- UPS (100) surface (P4/nmm), 9.3 Å film: HISS calculated band gap 0.00 eV; vs lab value: bulk UPS (P4/nmm): band gap = 0 eV (a metal, no gap)
- La3ZnIn2 (P4/mmm), (110) surface, 5.3 Å film: DFT-HSE06 calculated band gap 0.00 eV
- Ruddlesden–Popper Sr₃V₂O₇ (I4/mmm): DFT-PBEsol calculated band gap 0.00 eV
- Ti₂Ta₂C₃ (C2/m): DFT-HSE06 calculated band gap 0.00 eV
- MgHfSn₂ (101̄0) surface (R3̄m), 4.8 Å film: DFT-HSE06 calculated band gap 0.00 eV
- Sr₂La₄Sn₃O₂ (101) surface (I4/mmm), 4.8 Å film: DFT-HSE06 calculated band gap 0.22 eV
- As₂OS₂ (P1), freestanding sheet, 2 layers: HSE06+D3 calculated band gap 2.54 eV
- NbPt₄Pd₂ (110) surface (C2/m), 10.7 Å film: DFT-HSE06 calculated band gap 0.00 eV
- Pb₅Sn₃S₈ (Pmm2): DFT-HSE06 calculated band gap 0.40 eV
- ZrRuRhGa (F4̄3m): DFT-HSE06 calculated band gap 0.00 eV
- TiV₃ (100) surface (P4/nmm), 6.0 Å film: DFT-HSE06 calculated band gap 0.00 eV
- ordered In₀.₂₅Ga₀.₅Al₀.₂₅P₀.₅As₀.₅ (Fmm2): DFT-HSE06 calculated band gap 1.83 eV